Calculated properties

Within GGA-PBEsol, Ti3Rh3Ni2B in P-62m is found to have a compression modulus of 230 GPa.
When CdP2 (P43212) is measured, the band gap is 2.02 eV (single crystal, 293 K). alpha-cadmium diphosphide was studied in revTPSS, where its calculated electronic band gap equals 1.47 eV.
As measured, unstrained Ga2O3 (β, C2/m) has a smallest direct gap of 4.9 eV (ARPES). β-gallia (-1% biaxial strain in the (001) plane) was studied in TASK, where its calculated Eg^dir equals 4.298 eV.
Within PBEsol0+SOC, K₂AgIrH₆ in P-3m1 is found to have a second-order elastic constant C33 of 142.7 GPa, a second-order elastic constant C44 of 3.43 GPa and a Poisson's ratio (Voigt–Reuss–Hill average) of 0.282.
Lu₃NbN₄ in Cmmm was studied in GGA-PBEsol, where its compression modulus equals 223 GPa.
NbCoPdSi₂ in I-4m2 was studied in r²SCAN (remark: without LO-TO splitting), where its highest Γ-point phonon frequency equals 554 1/cm.
Within HSE, Fe5CoTe6 in R-3 is found to have a formation energy of -0.17 eV per atom.
Experimentally, PtS2 (P-3m1) has a band gap of 0.95 eV. Within HSE, platinum(IV) sulfide in Fd-3m is found to have a calculated electronic band gap of 2.13 eV.
ZrZn5 in Cmmm was studied in GGA-PBEsol, where its θD from the mean sound velocity equals 359.1 K.
Within GGA-PBEsol, GaAlSb₂ in P-4m2 is found to have a compression modulus of 53 GPa.
Within PET-OMat-S+D3(BJ) (machine-learned potential), CsRb₂TlCl₄ in I4/mmm is found to have a second-order elastic constant C44 of 3.82 GPa, a maximum phonon frequency at Γ (simulation cell) of 146.2 1/cm, a Poisson's ratio (Voigt–Reuss–Hill average) of 0.306, a longitudinal sound velocity vl (polycrystalline) of 2.682 km s⁻¹, a vt (polycrystal) of 1.416 km s⁻¹ and a θD from the mean sound velocity of 141.8 K.
Within HSE, ZnNiP in P4/nmm is found to have a formation energy of -0.37 eV per atom.
Within r²SCAN, Sc₃Tl₂InSe₆ in C2/m is found to have an avg. 1NN shell distance (Se site) of 2.865 Å.
Al₄NP₃ in Amm2 (at 12 GPa) was studied in r²SCAN, where its a-axis lattice constant equals 3.536 Å, its lattice parameter b equals 7.177 Å, its c lattice constant equals 10.03 Å, its density equals 2.802 g/cm3, its mean NN distance equals 2.083 Å and its shortest Al–X distance (X in the first shell) equals 1.916 Å.
B2Si3GeP2 in C2 was studied in AFQMC, where its cohesive energy Ec equals 4.804 eV per atom.
Zn₂Si₂P₂SbAs in C2 was studied in GGA-PBEsol, where its longitudinal sound velocity vl (polycrystalline) equals 5.585 km s⁻¹, its vt (polycrystal) equals 3.198 km s⁻¹ and its θD from the mean sound velocity equals 382.1 K.
Within r²SCAN+D3(BJ)-ATM, Li₃Sc₃Ag₃Al₂Ga in Imm2 (-1% biaxial strain in the (001) plane) is found to have a V/N of 16.3 Å³ per atom.
Experimentally, WS2 (R3m) at ambient pressure has a volume of 17.74 Å³/atom (diffraction). Within r²SCAN+D3(BJ), 3R-WS2 in R3m (at 1.5 GPa) is found to have a V/N of 17.4 Å³ per atom.
Ta₂SnVS₈ in Pmm2 was studied in DFT-LDA, where its average DOS within approximately ±0.4 eV of the Fermi level equals 0.523 states/eV per atom, its DOS spin polarization near EF equals -6.16 % and its maximum spin magnetic moment on a single atom equals 0.766 μ_B.
Within DD-r²SCANH, MgCdSTe in R3m (+1% biaxial strain in the (0001) plane) is found to have a calculated electronic band gap of 2.12 eV.
IrSnTe₄ in C2/m was studied in r²SCAN (remark: without LO-TO splitting), where its highest Γ-point phonon frequency equals 171 1/cm.
Au₃Zn in P-6m2 was studied in r²SCAN, where its resistivity ρ at 300 K equals 9.4 micro-ohm cm.
Within HSE, Pb₂Sn₂Se₂STe in Cm (+1% biaxial strain in the (001) plane) (remark: doubtful: the cells may differ in a second way, such as a distortion that only some of them made, so their differences needn't come from the stated change; without LO-TO splitting) is found to have a highest Γ-point phonon frequency of 170 1/cm.
In experiments on GaSb (F-43m), the formation enthalpy is -41.9 kJ/mol. gallium(III) antimonide in R-3m was studied in HSE (remark: doubtful: it includes the strain energy of another functional's geometry), where its formation energy equals -0.16 eV per atom.
Ag₂Mg₂In₂TeSe₅ in P1 was studied in r²SCAN, where its V/N equals 28.6 Å³ per atom.
BaSr₃Au₂O₄I₂ in Cm was studied in r²SCAN (remark: doubtful), where its conduction-band effective mass equals 0.63 m₀.
Within r²SCAN, NbWSnP in Imm2 is found to have a V/N of 17.8 Å³ per atom.
CaRuO₄ in I4₁/a was studied in r²SCAN, where its hole eff. mass (directional harmonic avg.) equals 4.357 m₀ and its maximum spin magnetic moment on a single atom equals 0.906 μ_B.
La₃AlO in P4/mmm was studied in r²SCAN, where its average DOS within approximately ±0.2 eV of the Fermi level equals 0.880 states/eV per atom, its directionally averaged bare plasma frequency equals 4.071 eV, its free-carrier plasma energy in the ab plane equals 4.365 eV, its Drude plasma energy ħω_p along the c axis equals 3.407 eV, its orientation-averaged ρλ product equals 14.23 10⁻¹⁶ Ω m² and its bulk resistivity × MFP, basal plane equals 12.50 10⁻¹⁶ Ω m².
W₂Ru₃Cu₃ in Amm2 was studied in PET-OMAD-S (machine-learned potential) (remark: without LO-TO splitting), where its highest Γ-point phonon frequency equals 263 1/cm.
ScAs₃Se₆ in R3m was studied in rVV10, where its V/N equals 24.2 Å³ per atom.
B₄N₂PAs in P3m1 was studied in r²SCAN-L, where its formation energy equals -0.12 eV per atom.